First-principles data

compound & space group & functional & V/N [Å³/atom] & experiment \\
\hline
ErTmAg$_{2}$S$_{4}$ & P2/m & r2SCAN+rVV10 & 21 & - \\
CuMg$_{2}$F$_{6}$ & Cmce & r2SCAN & 11 & - \\
Ta$_{4}$AlGeC$_{2}$ & P$\bar{6}$m2 & r2SCAN & 14 & - \\
SrVH$_{2}$O & I4/mcm & r2SCAN & 11 & - \\
La$_{2}$Pd$_{5}$Si$_{3}$ & Cmc2$_{1}$ & r2SCAN & 19 & - \\
Mg3Co4Si4 & I-43m & r2SCAN & 15 & - \\
Rh$_{3}$In$_{2}$Sn$_{2}$ & R$\bar{3}$m & r2SCAN & 18 & - \\
Ni6RhPt3 & P21/m & r2SCAN & 13 & - \\
BiSe2Br4 & P-1 & r2SCAN+rVV10 & 33 & - \\
Zr$_{3}$PtAu$_{2}$Al$_{3}$ & P$\bar{6}$2m & r2SCAN & 18 & - \\
Sc$_{6}$GeSb$_{2}$Se$_{3}$ & C2/m & r2SCAN & 22 & - \\
Ca$_{3}$AgSi$_{3}$ & C2/m & r2SCAN & 23 & - \\
Cr$_{3}$Sb(PO$_{4}$)$_{4}$ & Pm & r2SCAN+U & 12 & - \\
C$_{12}$H$_{16}$N$_{2}$O$_{3}$ & P$\bar{1}$ & r2SCAN+rVV10 & 9 & - \\
TiPd4Cu & C2/m & r2SCAN & 14 & - \\
LaRhSb$_{2}$ & P4/nmm & r2SCAN+rVV10 & 25 & - \\
Ba$_{2}$TeS & P4/mmm & r2SCAN+rVV10 & 38 & - \\
Zr$_{2}$FeAl$_{3}$ & P6$_{3}$/mmc & r2SCAN & 17 & - \\
Ag$_{3}$Zn$_{2}$ & C2/c & r2SCAN & 16 & - \\
La2CuN2F2 & I4/mmm & r2SCAN & 15 & - \\
PdAg$_{2}$Zn$_{9}$ & P$\bar{1}$ & r2SCAN & 15 & - \\
ScPt2Al & Fm-3m & r2SCAN & 16 & - \\
SrLa4Y3Te8 & R-3m & r2SCAN+rVV10 & 32 & - \\
MgPd$_{2}$Al$_{2}$ & P4/mbm & r2SCAN & 16 & - \\
Hf$_{4}$RhIn & P4/mmm & r2SCAN & 20 & - \\
La2CuSn & P21/m & r2SCAN & 29 & - \\
Tl3GdP2S8 & P21 & r2SCAN+rVV10 & 25 & - \\
La$_{4}$ZrSn$_{3}$ & I4/mcm & r2SCAN & 30 & - \\
alumina & P1 & r2SCAN & 10 & Al2O3 (R-3c): volume 8.49 Å³/atom (diffraction) \\
Ba$_{2}$CaGaTe$_{5}$ & Cmc2$_{1}$ & r2SCAN+rVV10 & 35 & - \\
Mo3Ni3C & Fd-3m & r2SCAN & 12 & - \\
VAlB$_{4}$ & Immm & r2SCAN & 8 & - \\